DFT results

PBEsol predicts that Ti2Cd in I4/mmm, #139 has a cell volume per atom of 18 Å3/atom. When Ti2Cd (I4/mmm) is measured, the volume is 18.36 Å³/atom (diffraction).

r²SCAN gives MgHfNbC in P2/c, #13 (SL with (m, n) = (2, 2)) an electronic DOS in a window of about ±0.4 eV centered on the Fermi energy of 0.544 states/eV per atom.

PET-OMat-S+D3(BJ) (machine-learned potential) predicts that SrCeN2 in R-3m, #166 has an E_f of -1.4 eV atom⁻¹.

SCAN+rVV10 predicts that GdNiGe in P63/mmc, #194 has a theoretical electronic band gap of 0.0 eV.

CAM-B3LYP gives Cu2InAlS2TeSe in P1 (1 + 1 superlattice) a theoretical electronic band gap of 4.3 eV.

HSE06 predicts that B2 PtAl has a theoretical electronic band gap of 0.0 eV. Experimentally, PtAl (P213) has a band gap of 0 eV (a metal, no gap).

rev-vdW-DF2 gives Al2SeSBr2 in Pm a cell volume per atom of 26 Å3/atom.

RPA@r2SCAN predicts that CaCdSi2O6 in P4/mmm (1 + 1 superlattice) has an E_f of -2.6 eV atom⁻¹.

PET-OMat-S (machine-learned potential) predicts that CrFePt6 in Pmma (2 + 2 superlattice) has an E_f of -0.2 eV atom⁻¹.

HISS+SOC gives Sr2AlInBi4 in Pmma (2 + 2 superlattice) a cell volume per atom of 31 Å3/atom.

r²SCAN predicts that K6OSeS in P3m1, #156 (SL with (m, n) = (1, 1)) has a median photon energy of the optical transitions of 6.316 eV.

HSE06+D3 gives a 2D slab of Po2Bi2S (2L, parallel, top-layer Po over bottom-layer S) a theoretical lowest direct bandgap of 0.878 eV and a bilayer binding energy of 0.283 J/m².